Relaxed structures from a DFT study of interstitial Mn in HfO2 (P21/c)

They can include metastable forms and reference structures, such as a clean host or a free molecule. Learned potentials proposed many of the starting structures, and made any amorphous part.

A periodic cell (Hf24MnO48, net moment 3 μB), relaxed in DD-RSH-CAM with forces of up to 0.10 eV/Å left:
73
Lattice="5.9776 -5.1817 -5.2301 5.9776 5.1817 -5.2301 3.3847 0 10.4407" pbc="T T T"
O 8.457 0.869 -7.043
Hf 10.169 -0.209 -6.746
Hf 7.292 -2.802 -6.3
Hf 7.316 2.391 -6.313
O 9.011 -1.711 -6.01
O 10.863 1.259 -5.334
O 6.216 -1.25 -5.16
O 11.341 -1.236 -5.111
O 6.123 3.869 -5.101
O 8.078 1.723 -4.452
O 7.994 -3.318 -4.317
Hf 9.817 2.738 -4.156
Hf 9.79 -2.312 -4.122
Hf 6.922 0.212 -3.76
Hf 6.75 -4.996 -3.664
Hf 12.021 0.209 -3.699
O 8.656 -0.788 -3.432
O 5.384 1.344 -2.789
O 5.228 -3.836 -2.696
O 10.457 1.321 -2.729
O 5.924 -1.403 -2.595
O 10.901 -1.344 -2.495
O 5.735 3.831 -2.477
O 7.598 -4.336 -1.811
Hf 4.389 -0.223 -1.759
O 2.599 0.909 -1.833
O 7.614 0.869 -1.822
O 12.752 0.876 -1.832
Hf 9.328 -0.204 -1.523
Hf 14.459 -0.225 -1.523
Hf 6.459 -2.82 -1.103
Hf 6.447 2.38 -1.089
O 3.061 -1.709 -0.806
O 8.176 -1.73 -0.813
O 8.15 3.463 -0.794
O 4.852 1.279 -0.121
O 9.99 1.262 -0.133
O 5.371 -1.256 0.09
O 10.46 -1.261 0.111
Mn 2.92 0.186 0.157
O 7.204 -3.481 0.787
O 7.181 1.71 0.777
O 12.288 1.71 0.772
Hf 8.911 -2.385 1.078
Hf 8.902 2.795 1.075
Hf 6.025 0.202 1.512
Hf 11.12 0.211 1.51
O 2.581 -0.936 1.837
O 7.727 -0.883 1.794
O 12.819 -0.883 1.813
O 7.738 4.286 1.828
O 9.584 -3.866 2.501
O 4.423 1.311 2.471
O 9.556 1.332 2.468
O 4.907 -1.34 2.712
O 10.023 -1.348 2.707
O 10.053 3.852 2.721
O 6.747 0.873 3.383
Hf 3.345 -0.22 3.707
Hf 8.47 -0.214 3.674
Hf 5.592 -2.809 4.128
Hf 5.575 2.367 4.128
O 7.291 -1.719 4.392
O 7.254 3.469 4.42
O 9.051 -3.9 5.11
O 4.011 1.246 5.105
O 9.143 1.246 5.072
O 4.479 -1.258 5.333
O 6.314 1.688 5.993
Hf 8.056 -2.415 6.261
Hf 8.001 2.797 6.295
Hf 5.146 0.199 6.746
O 6.873 -0.895 6.962

A periodic cell (Hf24MnO48, charge -2, net moment 1 μB), relaxed in DD-RSH-CAM with forces of up to 0.12 eV/Å left:
73
Lattice="5.9776 -5.1817 -5.2301 5.9776 5.1817 -5.2301 3.3847 0 10.4407" pbc="T T T"
O 8.427 0.785 -7.052
Hf 10.195 -0.197 -6.773
Hf 7.308 -2.798 -6.313
Hf 7.312 2.351 -6.341
O 9.04 -1.714 -6.045
O 10.888 1.242 -5.364
O 6.214 -1.242 -5.158
O 11.366 -1.22 -5.137
O 6.165 3.887 -5.143
O 8.039 1.709 -4.489
O 7.965 -3.275 -4.341
Hf 9.786 -2.229 -4.141
Hf 6.865 0.237 -3.732
Hf 11.999 0.252 -3.721
O 8.612 -0.759 -3.434
O 5.316 1.328 -2.754
O 10.448 1.36 -2.751
O 5.224 -3.828 -2.718
O 5.826 -1.354 -2.583
O 10.905 -1.269 -2.499
O 5.723 3.819 -2.496
O 7.589 -4.351 -1.85
O 2.501 0.883 -1.821
O 7.605 0.876 -1.832
O 12.753 0.897 -1.846
Hf 4.225 -0.254 -1.556
Hf 9.33 -0.176 -1.545
Hf 14.439 -0.225 -1.545
Hf 6.459 -2.804 -1.148
Hf 6.438 2.364 -1.077
O 3.119 -1.92 -0.981
O 8.221 -1.752 -0.866
O 8.136 3.428 -0.775
O 4.86 1.281 -0.12
O 9.992 1.255 -0.137
O 5.536 -1.336 0.007
O 10.473 -1.255 0.096
O 7.225 -3.489 0.75
O 7.185 1.694 0.781
O 12.303 1.701 0.781
Mn 3.333 0.381 0.914
Hf 3.83 -2.329 0.978
Hf 8.916 -2.396 1.052
Hf 8.873 2.807 1.06
Hf 0.79 0.168 1.535
Hf 5.977 0.159 1.515
Hf 11.127 0.202 1.494
O 7.74 -0.926 1.802
O 12.84 -0.876 1.768
O 7.709 4.296 1.82
O 2.445 -1.091 1.88
O 9.555 -3.861 2.483
O 9.558 1.324 2.465
O 4.435 1.426 2.48
O 10.046 -1.357 2.7
O 10.023 3.85 2.711
O 4.965 -1.346 2.758
O 6.755 0.866 3.396
Hf 3.331 -0.224 3.67
Hf 8.457 -0.227 3.658
Hf 5.57 -2.795 4.123
Hf 5.56 2.363 4.109
O 7.303 -1.729 4.408
O 7.263 3.461 4.403
O 9.111 -3.931 5.076
O 9.099 1.244 5.075
O 4.023 1.257 5.126
O 4.509 -1.295 5.349
O 6.308 1.707 5.998
Hf 8.04 -2.368 6.286
Hf 8.014 2.777 6.285
Hf 5.134 0.197 6.732
O 6.848 -0.877 6.983

A periodic cell (Hf24MnO48, charge -3), relaxed in DD-RSH-CAM with forces of up to 0.15 eV/Å left:
73
Lattice="5.9776 -5.1817 -5.2301 5.9776 5.1817 -5.2301 3.3847 0 10.4407" pbc="T T T"
O 8.675 1.173 -7.424
Hf 10.017 -0.176 -6.694
Hf 7.329 -2.858 -6.319
O 9.151 -1.977 -6.235
Hf 7.439 2.188 -6.179
O 10.822 1.331 -5.349
O 6.128 -1.341 -5.115
O 6.197 3.917 -5.137
O 8.026 -3.42 -4.451
Mn 9.258 0.493 -4.358
Hf 9.826 -2.248 -4.274
O 7.909 2.004 -4.106
Hf 11.901 0.113 -3.776
Hf 6.841 0.177 -3.741
O 8.458 -0.997 -3.311
O 5.361 -3.849 -2.756
O 10.363 1.318 -2.765
O 5.245 1.327 -2.72
O 5.81 3.841 -2.568
O 5.735 -1.363 -2.482
O 10.91 -1.341 -2.458
O 12.746 0.858 -1.928
O 7.624 -4.317 -1.814
O 2.454 0.749 -1.797
O 7.579 0.765 -1.779
Hf 9.293 -0.271 -1.526
Hf 4.243 -0.218 -1.518
Hf 6.471 2.368 -1.174
Hf 6.427 -2.837 -1.094
O 8.256 3.401 -0.88
O 8.139 -1.762 -0.772
O 3.07 -1.721 -0.735
O 10.016 1.221 -0.15
O 4.925 1.228 -0.125
O 5.646 3.767 0.049
O 10.422 -1.31 0.106
O 5.402 -1.227 0.116
O 12.359 1.604 0.588
O 7.271 1.647 0.748
O 7.176 -3.52 0.759
Hf 8.863 -2.427 1.087
Hf 3.807 -2.24 1.129
Hf 8.932 2.77 1.072
Hf 11.13 0.208 1.448
Hf 0.882 0.215 1.505
Hf 6.042 0.258 1.507
O 7.721 -0.926 1.83
O 12.765 -0.934 1.793
O 2.681 -0.707 1.79
O 7.726 4.213 1.796
O 9.564 -3.894 2.467
O 9.58 1.239 2.484
O 4.512 1.358 2.497
O 10.05 -1.369 2.729
O 4.939 -1.317 2.726
O 10.025 3.769 2.704
O 6.807 0.893 3.387
Hf 3.362 -0.191 3.689
Hf 8.504 -0.24 3.696
Hf 8.479 4.893 3.651
Hf 5.608 -2.861 4.062
Hf 5.578 2.348 4.136
O 7.255 -1.712 4.399
O 7.254 3.475 4.443
O 9.119 -3.971 5.062
O 4.01 1.231 5.101
O 9.063 1.256 5.114
O 4.514 -1.288 5.336
O 6.312 1.665 6.02
Hf 8.008 -2.43 6.293
Hf 8.043 2.814 6.322
Hf 5.149 0.151 6.75
O 6.844 -0.94 7.038

A periodic cell (Hf24MnO48, charge -3, net moment 2 μB), relaxed in DD-RSH-CAM with forces of up to 0.16 eV/Å left:
73
Lattice="5.9776 -5.1817 -5.2301 5.9776 5.1817 -5.2301 3.3847 0 10.4407" pbc="T T T"
O 8.677 1.137 -7.383
Hf 10.145 -0.19 -6.829
Hf 7.338 -2.847 -6.326
O 9.129 -1.936 -6.215
Hf 7.393 2.196 -6.167
O 10.959 1.272 -5.371
O 11.559 -1.391 -5.178
O 6.128 -1.351 -5.111
O 6.197 3.919 -5.144
O 8.044 -3.442 -4.462
Mn 9.183 0.472 -4.497
Hf 9.825 -2.297 -4.256
O 7.823 2.018 -4.058
Hf 11.958 0.14 -3.76
Hf 6.764 0.186 -3.7
O 8.456 -1.03 -3.3
O 5.376 -3.853 -2.786
O 10.366 1.308 -2.774
O 5.218 1.326 -2.697
O 5.806 3.833 -2.563
O 5.721 -1.368 -2.494
O 10.903 -1.336 -2.465
O 12.752 0.864 -1.909
O 7.633 -4.315 -1.818
O 2.456 0.751 -1.798
O 7.56 0.752 -1.759
Hf 9.295 -0.273 -1.507
Hf 4.231 -0.23 -1.512
Hf 6.47 2.365 -1.152
Hf 6.454 -2.83 -1.092
O 8.234 3.411 -0.856
O 8.164 -1.756 -0.753
O 3.06 -1.731 -0.741
O 4.913 1.228 -0.116
O 10 1.227 -0.142
O 10.444 -1.295 0.107
O 5.439 -1.231 0.087
O 12.339 1.622 0.606
O 7.228 -3.51 0.784
O 7.252 1.662 0.763
Hf 8.891 -2.414 1.098
Hf 3.813 -2.235 1.092
Hf 8.929 2.771 1.081
Hf 0.907 0.212 1.491
Hf 6.037 0.238 1.51
Hf 11.127 0.217 1.466
O 7.735 -0.911 1.832
O 12.774 -0.929 1.756
O 2.669 -0.72 1.81
O 7.728 4.222 1.798
O 9.575 -3.887 2.469
O 9.577 1.254 2.504
O 4.5 1.358 2.486
O 10.056 -1.36 2.73
O 4.952 -1.317 2.738
O 10.024 3.777 2.703
O 6.797 0.889 3.386
Hf 3.362 -0.201 3.69
Hf 8.503 -0.239 3.705
Hf 8.489 4.904 3.659
Hf 5.593 -2.852 4.06
Hf 5.582 2.351 4.128
O 7.256 -1.716 4.395
O 7.263 3.471 4.427
O 9.123 -3.971 5.057
O 4.019 1.231 5.095
O 8.995 1.262 5.139
O 4.507 -1.293 5.338
O 6.301 1.679 6.021
Hf 8.004 -2.429 6.282
Hf 8.042 2.797 6.305
Hf 5.15 0.154 6.746
O 6.845 -0.93 7.031

A periodic cell (Hf24MnO48, charge +1, net moment 4 μB), relaxed in DD-RSH-CAM with forces of up to 0.14 eV/Å left:
73
Lattice="5.9776 -5.1817 -5.2301 5.9776 5.1817 -5.2301 3.3847 0 10.4407" pbc="T T T"
O 8.452 0.841 -7.039
Hf 10.155 -0.217 -6.726
Hf 7.27 -2.734 -6.328
Hf 7.303 2.355 -6.338
O 9.008 -1.725 -6.014
O 10.861 1.246 -5.318
O 6.226 -1.247 -5.152
O 11.329 -1.257 -5.108
O 6.226 3.921 -5.103
O 8.08 1.724 -4.455
O 8.016 -3.415 -4.374
Hf 9.785 -2.353 -4.13
Hf 9.818 2.732 -4.142
Hf 6.933 0.216 -3.746
Hf 12.016 0.195 -3.698
Hf 6.709 -4.976 -3.551
O 8.636 -0.838 -3.431
O 5.365 1.338 -2.774
O 5.227 -3.812 -2.673
O 10.447 1.32 -2.726
O 5.884 -1.373 -2.569
O 10.908 -1.342 -2.5
O 5.744 3.841 -2.466
O 7.595 -4.332 -1.779
O 2.548 0.906 -1.829
O 7.62 0.865 -1.827
O 12.742 0.865 -1.819
Hf 4.403 -0.209 -1.694
Hf 9.337 -0.213 -1.527
Hf 14.45 -0.211 -1.535
Hf 6.454 -2.801 -1.068
Hf 6.467 2.381 -1.078
O 3.09 -1.759 -0.86
O 8.175 -1.731 -0.812
O 8.168 3.462 -0.805
O 4.877 1.258 -0.135
O 10 1.259 -0.131
Mn 2.581 0.008 0.003
O 5.368 -1.264 0.082
O 10.471 -1.26 0.103
O 7.188 -3.459 0.808
O 7.189 1.724 0.788
O 12.298 1.727 0.781
Hf 8.904 -2.379 1.071
Hf 8.911 2.803 1.072
Hf 6.022 0.208 1.507
Hf 11.134 0.212 1.498
O 2.584 -0.91 1.822
O 7.73 -0.866 1.789
O 12.85 -0.868 1.799
O 7.751 4.307 1.814
O 9.583 -3.842 2.498
O 4.433 1.321 2.478
O 9.564 1.34 2.471
O 4.912 -1.342 2.703
O 10.025 -1.322 2.698
O 10.06 3.859 2.724
O 6.743 0.873 3.387
Hf 3.364 -0.215 3.699
Hf 8.457 -0.196 3.669
Hf 5.591 -2.805 4.13
Hf 5.582 2.377 4.129
O 7.306 -1.724 4.393
O 7.302 3.457 4.413
O 9.127 -3.919 5.117
O 4.02 1.25 5.105
O 9.143 1.256 5.079
O 4.496 -1.253 5.328
O 6.326 1.715 6.006
Hf 8.042 -2.385 6.267
Hf 8.025 2.799 6.279
Hf 5.152 0.212 6.734
O 6.899 -0.856 6.98

A periodic cell (Hf24MnO48, net moment 1 μB), relaxed in DD-RSH-CAM with forces of up to 0.16 eV/Å left:
73
Lattice="5.9776 -5.1817 -5.2301 5.9776 5.1817 -5.2301 3.3847 0 10.4407" pbc="T T T"
O 8.457 0.884 -7.037
Hf 10.161 -0.201 -6.724
Hf 7.28 -2.804 -6.295
Hf 7.28 2.368 -6.305
O 9.002 -1.708 -6.009
O 10.867 1.267 -5.328
O 6.225 -1.267 -5.158
O 11.348 -1.231 -5.111
O 6.095 3.857 -5.084
O 8.081 1.743 -4.454
O 8.08 -3.456 -4.387
Hf 9.821 -2.33 -4.14
Hf 6.932 0.217 -3.763
Hf 12.015 0.229 -3.701
Hf 6.695 -5.006 -3.645
O 8.649 -0.832 -3.447
O 5.379 1.328 -2.776
O 5.213 -3.821 -2.687
O 10.462 1.351 -2.73
O 5.911 -1.378 -2.599
O 10.913 -1.336 -2.503
O 5.718 3.836 -2.466
O 7.589 -4.35 -1.827
O 7.626 0.857 -1.835
O 12.757 0.89 -1.828
O 2.619 0.876 -1.743
Hf 4.431 -0.217 -1.642
Hf 9.343 -0.209 -1.535
Hf 14.447 -0.226 -1.515
Hf 6.469 -2.811 -1.11
Hf 6.48 2.386 -1.102
O 8.224 -1.761 -0.84
O 3.029 -1.66 -0.799
O 8.179 3.47 -0.811
O 4.924 1.321 -0.153
O 9.989 1.258 -0.133
O 5.536 -1.301 0.024
O 10.476 -1.258 0.11
Mn 2.687 0.054 0.075
O 7.227 -3.491 0.778
O 7.197 1.716 0.774
O 12.28 1.721 0.776
Hf 3.863 -2.353 1.04
Hf 8.916 -2.382 1.071
Hf 8.898 2.798 1.078
Hf 5.983 0.199 1.483
Hf 11.121 0.215 1.509
O 2.515 -0.887 1.784
O 7.723 -0.888 1.789
O 12.82 -0.874 1.817
O 7.742 4.297 1.832
O 9.618 -3.868 2.514
O 4.422 1.335 2.476
O 9.554 1.334 2.476
O 4.897 -1.313 2.696
O 10.023 -1.348 2.707
O 10.051 3.849 2.738
O 6.741 0.877 3.367
Hf 3.341 -0.192 3.688
Hf 8.452 -0.219 3.661
Hf 5.575 -2.803 4.128
Hf 5.569 2.361 4.124
O 7.27 -1.696 4.416
O 7.249 3.461 4.427
O 9.041 -3.892 5.127
O 4.013 1.237 5.105
O 9.132 1.235 5.078
O 4.489 -1.256 5.344
O 6.3 1.681 6.018
Hf 8.041 -2.385 6.277
Hf 7.983 2.782 6.312
Hf 5.157 0.173 6.761
O 6.89 -0.877 7.036

A periodic cell (Hf24MnO48, net moment 3 μB), relaxed in DD-RSH-CAM with forces of up to 0.15 eV/Å left:
73
Lattice="5.9776 -5.1817 -5.2301 5.9776 5.1817 -5.2301 3.3847 0 10.4407" pbc="T T T"
O 8.451 0.85 -7.049
Hf 10.161 -0.202 -6.718
Hf 7.276 -2.754 -6.32
Hf 7.304 2.357 -6.331
O 9.003 -1.712 -6.016
O 10.877 1.252 -5.326
O 6.222 -1.246 -5.169
O 11.328 -1.238 -5.103
O 6.19 3.91 -5.095
O 8.081 1.733 -4.474
O 8.006 -3.375 -4.362
Hf 9.783 -2.335 -4.129
Hf 6.935 0.231 -3.765
Hf 12.007 0.224 -3.702
Hf 6.713 -5.008 -3.548
O 8.65 -0.809 -3.445
O 5.361 1.322 -2.78
O 5.217 -3.809 -2.674
O 10.464 1.347 -2.723
O 5.898 -1.37 -2.599
O 10.907 -1.336 -2.5
O 5.712 3.828 -2.453
O 7.597 -4.355 -1.785
O 2.551 0.881 -1.794
O 7.62 0.867 -1.835
O 12.757 0.886 -1.825
Hf 4.423 -0.231 -1.655
Hf 9.344 -0.2 -1.537
Hf 14.444 -0.217 -1.524
Hf 6.47 -2.808 -1.095
Hf 6.472 2.378 -1.083
O 3.086 -1.749 -0.875
O 8.221 -1.755 -0.845
O 8.161 3.47 -0.768
O 4.894 1.307 -0.163
O 9.995 1.26 -0.128
O 5.538 -1.298 -0.004
O 10.477 -1.256 0.105
Mn 2.676 0.029 0.111
O 7.215 -3.481 0.786
O 7.181 1.707 0.785
O 12.307 1.713 0.771
Hf 3.858 -2.351 1.04
Hf 8.905 -2.377 1.064
Hf 8.888 2.797 1.086
Hf 5.955 0.187 1.481
Hf 11.131 0.213 1.496
O 7.711 -0.887 1.787
O 12.839 -0.873 1.801
O 7.736 4.298 1.835
O 2.472 -0.978 1.906
O 9.594 -3.843 2.495
O 4.402 1.328 2.478
O 9.561 1.336 2.468
O 4.922 -1.323 2.713
O 10.023 -1.328 2.697
O 10.049 3.859 2.738
O 6.73 0.879 3.367
Hf 8.44 -0.201 3.648
Hf 3.353 -0.227 3.708
Hf 5.58 -2.806 4.128
Hf 5.568 2.366 4.123
O 7.29 -1.708 4.404
O 7.277 3.461 4.423
O 9.123 -3.921 5.111
O 4.024 1.242 5.105
O 9.132 1.254 5.069
O 4.495 -1.267 5.346
O 6.324 1.697 6.005
Hf 8.054 -2.384 6.263
Hf 8.014 2.798 6.288
Hf 5.157 0.198 6.753
O 6.902 -0.871 7.007

A periodic cell (Hf24MnO48, charge -3, net moment 2 μB), relaxed in HSE06 with forces of up to 0.19 eV/Å left:
73
Lattice="5.9776 -5.1817 -5.2301 5.9776 5.1817 -5.2301 3.3847 0 10.4407" pbc="T T T"
O 8.673 1.134 -7.378
Hf 10.119 -0.193 -6.777
Hf 7.329 -2.853 -6.328
O 9.127 -1.946 -6.234
Hf 7.401 2.189 -6.159
O 10.931 1.276 -5.354
O 11.574 -1.391 -5.183
O 6.149 -1.347 -5.119
O 6.209 3.918 -5.149
O 8.036 -3.436 -4.456
Mn 9.164 0.463 -4.477
Hf 9.821 -2.275 -4.269
O 7.817 2.034 -4.032
Hf 11.929 0.142 -3.766
Hf 6.798 0.183 -3.706
O 8.457 -1.042 -3.306
O 5.36 -3.859 -2.77
O 10.37 1.325 -2.758
O 5.217 1.328 -2.699
O 5.809 3.84 -2.56
O 5.735 -1.375 -2.489
O 10.912 -1.333 -2.481
O 12.745 0.853 -1.902
O 7.629 -4.328 -1.808
O 2.45 0.739 -1.785
O 7.557 0.735 -1.74
Hf 9.3 -0.27 -1.515
Hf 4.236 -0.231 -1.513
Hf 6.471 2.363 -1.164
Hf 6.449 -2.836 -1.09
O 8.248 3.399 -0.88
O 8.167 -1.769 -0.768
O 3.06 -1.742 -0.746
O 4.905 1.228 -0.118
O 9.995 1.227 -0.14
O 10.454 -1.293 0.097
O 5.42 -1.238 0.1
O 12.34 1.634 0.616
O 7.209 -3.5 0.799
O 7.247 1.674 0.772
Hf 8.891 -2.41 1.095
Hf 3.795 -2.264 1.103
Hf 8.934 2.777 1.077
Hf 0.898 0.214 1.493
Hf 6.032 0.246 1.508
Hf 11.13 0.22 1.464
O 7.74 -0.898 1.815
O 12.787 -0.916 1.755
O 2.685 -0.712 1.785
O 7.731 4.241 1.776
O 9.565 -3.883 2.471
O 9.571 1.26 2.507
O 4.492 1.366 2.488
O 10.067 -1.357 2.723
O 4.959 -1.32 2.723
O 10.033 3.778 2.694
O 6.787 0.878 3.4
Hf 3.371 -0.201 3.683
Hf 8.506 -0.239 3.701
Hf 8.49 4.9 3.654
Hf 5.597 -2.851 4.063
Hf 5.577 2.354 4.128
O 7.271 -1.723 4.382
O 7.272 3.458 4.414
O 9.11 -3.974 5.062
O 4.011 1.229 5.1
O 9.01 1.253 5.134
O 4.521 -1.287 5.327
O 6.299 1.689 6.033
Hf 8.017 -2.428 6.285
Hf 8.047 2.805 6.312
Hf 5.149 0.156 6.746
O 6.854 -0.925 7.022

A periodic cell (Hf24MnO48, charge -1, net moment 2 μB), relaxed in HSE06 with forces of up to 0.24 eV/Å left:
73
Lattice="5.9776 -5.1817 -5.2301 5.9776 5.1817 -5.2301 3.3847 0 10.4407" pbc="T T T"
O 8.459 0.873 -7.039
Hf 10.188 -0.201 -6.746
Hf 7.306 -2.821 -6.295
Hf 7.314 2.394 -6.302
O 9.018 -1.71 -6.028
O 10.867 1.259 -5.345
O 6.222 -1.236 -5.176
O 11.351 -1.228 -5.118
O 6.117 3.877 -5.107
O 8.073 1.754 -4.455
O 7.953 -3.268 -4.294
Hf 9.778 -2.3 -4.128
Hf 6.915 0.238 -3.769
Hf 11.999 0.235 -3.712
O 8.665 -0.751 -3.463
O 5.355 1.327 -2.778
O 5.23 -3.831 -2.707
O 10.457 1.351 -2.724
O 5.908 -1.385 -2.618
O 10.913 -1.339 -2.505
O 5.728 3.823 -2.478
O 7.603 -4.379 -1.806
O 2.599 0.897 -1.81
O 7.609 0.859 -1.818
O 12.75 0.879 -1.826
Hf 4.373 -0.241 -1.669
Hf 9.339 -0.198 -1.539
Hf 14.445 -0.23 -1.526
Hf 6.474 -2.828 -1.14
Hf 6.441 2.368 -1.088
O 8.239 -1.777 -0.872
O 3.057 -1.681 -0.821
O 8.144 3.448 -0.776
O 4.831 1.3 -0.138
O 9.975 1.254 -0.124
O 5.577 -1.32 -0.008
O 10.481 -1.256 0.106
Mn 3.016 0.228 0.352
O 7.222 -3.493 0.777
O 7.151 1.705 0.789
O 12.292 1.711 0.78
Hf 3.873 -2.322 1.029
Hf 8.911 -2.381 1.067
Hf 8.872 2.785 1.088
Hf 0.806 0.169 1.55
Hf 5.93 0.165 1.477
Hf 11.117 0.214 1.512
O 7.721 -0.893 1.774
O 12.821 -0.874 1.797
O 7.727 4.294 1.822
O 2.498 -1.009 1.905
O 9.581 -3.869 2.501
O 4.378 1.331 2.481
O 9.543 1.329 2.476
O 10.036 -1.355 2.702
O 4.939 -1.331 2.73
O 10.049 3.851 2.729
O 6.722 0.865 3.376
Hf 3.34 -0.244 3.711
Hf 8.452 -0.217 3.652
Hf 5.577 -2.815 4.133
Hf 5.561 2.351 4.118
O 7.285 -1.718 4.394
O 7.25 3.457 4.407
O 9.062 -3.91 5.097
O 4.013 1.228 5.113
O 9.121 1.252 5.071
O 4.478 -1.276 5.348
O 6.309 1.688 6.003
Hf 8.07 -2.395 6.263
Hf 7.998 2.794 6.3
Hf 5.147 0.191 6.755
O 6.874 -0.898 6.991

A periodic cell (Hf24MnO48, charge -3), relaxed in DD-RSH-CAM:
73
Lattice="5.9776 -5.1817 -5.2301 5.9776 5.1817 -5.2301 3.3847 0 10.4407" pbc="T T T"
O 8.575 0.946 -7.157
Hf 10.201 -0.257 -6.787
Hf 7.316 -2.845 -6.34
Hf 7.324 2.304 -6.264
O 9.104 -1.928 -6.203
O 10.831 1.273 -5.338
O 6.182 -1.383 -5.171
O 11.523 -1.353 -5.219
O 6.217 3.925 -5.146
O 8.06 -3.518 -4.501
Mn 9.27 0.339 -4.283
O 7.987 1.927 -4.306
Hf 9.822 -2.36 -4.241
Hf 11.946 0.146 -3.717
Hf 6.783 0.152 -3.736
O 8.418 -1.168 -3.36
O 5.343 -3.869 -2.763
O 10.426 1.447 -2.751
O 5.221 1.346 -2.696
O 5.838 3.815 -2.576
O 5.725 -1.383 -2.481
O 10.969 -1.365 -2.479
O 12.743 0.861 -1.85
O 7.607 -4.331 -1.824
O 2.455 0.767 -1.82
O 7.571 0.798 -1.823
Hf 14.448 -0.256 -1.567
Hf 9.295 -0.229 -1.569
Hf 4.227 -0.218 -1.543
Hf 6.441 -2.835 -1.078
Hf 6.463 2.354 -1.148
O 8.233 3.409 -0.866
O 8.14 -1.788 -0.78
O 3.065 -1.717 -0.786
O 4.92 1.218 -0.121
O 10.024 1.262 -0.103
O 10.507 -1.315 0.11
O 5.394 -1.237 0.118
O 12.33 1.674 0.721
O 7.188 -3.501 0.782
O 7.238 1.683 0.76
Hf 8.881 -2.379 1.054
Hf 3.816 -2.219 1.103
Hf 8.931 2.769 1.064
Hf 0.889 0.22 1.486
Hf 6.042 0.247 1.525
Hf 11.133 0.195 1.487
O 7.716 -0.906 1.836
O 12.826 -0.902 1.763
O 2.655 -0.76 1.804
O 7.745 4.246 1.794
O 9.561 -3.868 2.462
O 4.478 1.346 2.489
O 9.572 1.283 2.49
O 4.938 -1.268 2.739
O 10.048 -1.344 2.702
O 10.035 3.785 2.711
O 6.793 0.895 3.386
Hf 3.355 -0.19 3.7
Hf 8.5 -0.228 3.699
Hf 5.583 -2.828 4.111
Hf 5.571 2.375 4.128
O 7.257 -1.696 4.42
O 7.288 3.462 4.422
O 9.105 -3.967 5.07
O 4.01 1.24 5.097
O 9.019 1.299 5.097
O 4.499 -1.265 5.337
O 6.314 1.685 6.024
Hf 8.034 -2.389 6.291
Hf 8.046 2.787 6.297
Hf 5.149 0.184 6.739
O 6.833 -0.914 7.031

A periodic cell (Hf24MnO48, charge -1, net moment 2 μB), relaxed in DD-RSH-CAM with forces of up to 0.12 eV/Å left:
73
Lattice="5.9776 -5.1817 -5.2301 5.9776 5.1817 -5.2301 3.3847 0 10.4407" pbc="T T T"
O 8.464 0.888 -7.053
Hf 10.175 -0.195 -6.736
Hf 7.307 -2.814 -6.299
Hf 7.317 2.395 -6.298
O 9.009 -1.694 -6.006
O 10.881 1.258 -5.341
O 6.215 -1.241 -5.176
O 11.34 -1.225 -5.107
O 6.103 3.87 -5.099
O 8.084 1.74 -4.468
O 7.99 -3.295 -4.311
Hf 9.787 -2.291 -4.121
Hf 6.927 0.232 -3.776
Hf 12.013 0.233 -3.706
O 8.666 -0.761 -3.446
O 5.383 1.34 -2.797
O 5.223 -3.826 -2.701
O 10.475 1.339 -2.719
O 5.925 -1.394 -2.632
O 10.905 -1.336 -2.498
O 5.703 3.823 -2.464
O 7.604 -4.358 -1.809
O 2.601 0.904 -1.82
O 7.619 0.871 -1.832
O 12.765 0.892 -1.836
Hf 4.394 -0.231 -1.716
Hf 9.338 -0.195 -1.533
Hf 14.447 -0.227 -1.523
Hf 6.471 -2.817 -1.132
Hf 6.441 2.367 -1.083
O 8.229 -1.759 -0.851
O 3.064 -1.68 -0.805
O 8.132 3.459 -0.763
O 4.832 1.311 -0.139
O 9.984 1.257 -0.125
O 5.56 -1.315 -0.006
O 10.473 -1.257 0.112
Mn 3.003 0.191 0.293
O 7.229 -3.499 0.771
O 7.159 1.694 0.776
O 12.299 1.697 0.765
Hf 3.876 -2.342 1.041
Hf 8.909 -2.382 1.068
Hf 8.869 2.783 1.086
Hf 5.932 0.162 1.479
Hf 11.117 0.214 1.512
Hf 0.777 0.167 1.575
O 7.712 -0.903 1.789
O 12.809 -0.886 1.816
O 7.725 4.283 1.839
O 2.492 -0.999 1.91
O 9.59 -3.867 2.501
O 4.377 1.323 2.468
O 9.549 1.326 2.472
O 10.026 -1.352 2.704
O 4.929 -1.334 2.738
O 10.042 3.851 2.733
O 6.727 0.872 3.365
Hf 3.329 -0.239 3.708
Hf 8.449 -0.216 3.651
Hf 5.582 -2.813 4.136
Hf 5.564 2.351 4.117
O 7.28 -1.708 4.404
O 7.24 3.468 4.421
O 9.065 -3.9 5.096
O 4.019 1.231 5.107
O 9.134 1.252 5.064
O 4.464 -1.275 5.351
O 6.314 1.676 5.99
Hf 8.068 -2.401 6.256
Hf 7.99 2.794 6.3
Hf 5.146 0.187 6.755
O 6.862 -0.912 6.985
